DFT results

Q: What does SCAN+rVV10 give for substitutional Pb on the Na site (Pb(Na)) in H4MgNa2O10Se2 [P-1, #2] (1-in-4 replacement) (remark: doubtful)?
A: The calculated widest gap near the Fermi level is 1.243 eV.

Q: What does DFT-HSE06 give for substitutional Cd on the Hf site (Cd(Hf)) in tetragonal perovskite strontium hafnium oxide (1-in-6 replacement)?
A: The calculated widest gap near the Fermi level is 4.513 eV, the calculated gap between filled and empty levels is 0.000 eV, the net spin moment of the cell is 2 μB and the largest spin moment on one atom is 0.351 μB.
Measurements on undoped SrHfO3 (cubic perovskite, Pm-3m) find a band gap of 6.1 eV.

Q: What does DFT-HSE06 give for substitutional Pt on the vanadium site (Pt(V)) in scheelite scandium orthovanadate (1-in-4 replacement)?
A: The calculated widest gap near the Fermi level is 1.400 eV, the calculated gap between filled and empty levels is 1.183 eV, the net spin moment of the cell is 1 μB and the largest spin moment on one atom is 0.391 μB.
Experiment gives undoped ScVO4 (I41/amd) an optical gap of 3.49 eV (77 K, lowest band of the luminescence excitation spectrum).

Task: estimate the GFN1-xTB (tight binding) result for a two-dimensional crystal of S2Se4Zr3.
Answer: calculated widest gap near the Fermi level 0.713 eV and calculated gap between filled and empty levels 0.713 eV